DFT results

| Crystal | Symmetry | System | Method | Remark | Result | measured |
|---|---|---|---|---|---|---|
| InPdSr | No. 12 | - | GGA-PBEsol | - | bulk modulus K 52 GPa | - |
| AlWO<sub>4</sub> | No. 65 | - | HISS | - | mean density of states in a window of roughly ±0.2 eV centred on E<sub>F</sub> 0.049 states/eV per atom | - |
| InAgRb<sub>2</sub>F<sub>6</sub> | No. 225 | - | B1WC | - | calculated E<sub>gap</sub> 3.34 eV | - |
| KNa2CaH5 | Immm | - | GGA-PBEsol | without LO-TO splitting | highest phonon wavenumber at q = 0 (without LO–TO splitting) 1453 1/cm | - |
| silver hydride (AgH) | No. 194 | - | GGA-PBEsol | - | mean density of states in a window of roughly ±0.2 eV centred on E<sub>F</sub> 0.132 states/eV per atom | - |
| Si | C2/m | +1% uniaxial strain along [100] | GGA-PBEsol | without LO-TO splitting | highest phonon wavenumber at q = 0 (without LO–TO splitting) 531 1/cm | unstrained Si (Fd-3m): highest zone-centre phonon 520 cm⁻¹ (Raman scattering) |
| Bi<sub>2</sub>RbTlS<sub>4</sub> | No. 5 | using the CsRbBi<sub>2</sub>S<sub>4</sub> cell parameters | HSE | without LO-TO splitting | highest phonon wavenumber at q = 0 (without LO–TO splitting) 313 1/cm | - |
| GaCuSeTe | No. 24 | (100) in-plane biaxial strain of +1.6% | r²SCAN | - | atomic volume 24.9 Å3/atom | - |
| ErPdCu4 intermetallic | F-43m, No. 216 | - | LDA+U | doubtful: the run may have ended in a false, metastable or unconverged electronic or spin state | magnetization M 0.07 μB per atom | - |
| In3Al2SbSe6 | C2/m | - | PET-MAD-S 1.6 (machine-learned potential) | - | bulk modulus K 49 GPa | - |
| SnPb<sub>2</sub>MgTe<sub>4</sub> | No. 12 | at 3 GPa | MACE-MPA-0 (machine-learned potential) | - | atomic volume 30.4 Å3/atom | - |
| ZnGeSe<sub>3</sub> | No. 148 | - | GGA-PBEsol | - | mean density of states in a window of roughly ±0.2 eV centred on E<sub>F</sub> 0.121 states/eV per atom; G<sub>Hill</sub> 14.20 GPa; isotropic Young's modulus in the Voigt–Reuss–Hill (VRH) scheme 37.70 GPa; stiffness matrix element C11 123.2 GPa; stiffness matrix element C12 54.24 GPa; stiffness matrix element C13 15.10 GPa | - |
| ZnCaBaP<sub>2</sub> | No. 36 | - | GGA-PBEsol | - | m<sub>e</sub>* 0.31 m0 | - |
| VTaZnO<sub>6</sub> | No. 1 | (001) in-plane biaxial strain of +3% | GGA-PBEsol | - | static dielectric constant κ 16.8 | - |
| Au2S | Pn-3m | +1.6% uniaxial strain along [111] | DD-r2SCANH | - | calculated E<sub>gap</sub> 3.24 eV | - |
| ordered In<sub>0.25</sub>Ga<sub>0.75</sub>P<sub>0.25</sub>Sb<sub>0.5</sub>As<sub>0.25</sub> | No. 25 | ε_[001] = -2%, uniaxial | SevenNet-l3i5 (machine-learned potential) | - | lowest ω<sub>opt</sub>(Γ) (< 0 if imaginary) 56.38 1/cm | - |
| SiS2 | C2221 | - | GGA-PBEsol | without LO-TO splitting | highest phonon wavenumber at q = 0 (without LO–TO splitting) 552 1/cm | SiS2 (bulk chain structure of edge-sharing tetrahedra, Ibam): highest zone-centre phonon 630 cm⁻¹ (Raman) |
| ScYLa<sub>2</sub>O<sub>6</sub> | No. 1 | - | r²SCAN | - | atomic volume 15.7 Å3/atom | - |
| Mo<sub>4</sub>Zr | No. 166 | - | PET-OMat-S (machine-learned potential) | without LO-TO splitting | highest phonon wavenumber at q = 0 (without LO–TO splitting) 241 1/cm | - |
| TaLi<sub>3</sub>S<sub>4</sub> | No. 215 | - | SOGGA | - | atomic volume 27.0 Å3/atom | - |
| Ru<sub>2</sub>ZrSi | No. 225 | at 6 GPa | GGA-PBEsol | - | calculated E<sub>gap</sub> 0.29 eV | - |
| boron nitride (BN) | No. 194 | initialized in the NiAs-type phase | RPA@r2SCAN | - | relative total energy (P63/mmc phase taken as zero) 1904 meV per atom | - |
| RaRbF<sub>6</sub> | No. 200 | ε_[001] = -1%, uniaxial | r²SCAN | without LO-TO splitting | highest phonon wavenumber at q = 0 (without LO–TO splitting) 314 1/cm | - |
| CdBe<sub>4</sub>Te<sub>5</sub> | No. 119 | - | GGA-PBEsol | - | atomic volume 24.2 Å3/atom | - |
| ordered AcAl<sub>0.5</sub>In<sub>0.5</sub>Te<sub>2</sub> | No. 6 | - | r²SCAN | - | static dielectric constant κ 31.0 | - |
| Pd<sub>2</sub>HfO<sub>6</sub> | No. 162 | - | MACE-MPA-0 (machine-learned potential) | - | lowest ω<sub>opt</sub>(Γ) (< 0 if imaginary) 140.9 1/cm | - |
| TaLuN<sub>2</sub>O | No. 26 | using the LaTaN<sub>2</sub>O cell parameters | GGA-PBEsol | without LO-TO splitting | highest phonon wavenumber at q = 0 (without LO–TO splitting) 904 1/cm | - |
| ordered Ge<sub>0.25</sub>Si<sub>0.75</sub> | No. 122 | ε_[100] = -1.5%, uniaxial | GGA-PBEsol | - | atomic volume 20.5 Å3/atom | - |
| MgCd2Te3 | Cmc21 | - | r²SCAN | without LO-TO splitting | highest phonon wavenumber at q = 0 (without LO–TO splitting) 248 1/cm | - |
| Al<sub>4</sub>CoRh<sub>2</sub> | No. 166 | - | rev-vdW-DF2 | - | atomic volume 14.2 Å3/atom | - |
| CrB-type YGe | Cmcm | - | GGA-PBEsol | - | bulk modulus K 87 GPa | - |
| ordered InP<sub>0.5</sub>As<sub>0.5</sub> | No. 156 | +2.4% (0001) biaxial strain, out-of-plane dimension fixed | GFN1-xTB (tight binding) | without LO-TO splitting | highest phonon wavenumber at q = 0 (without LO–TO splitting) 322 1/cm | - |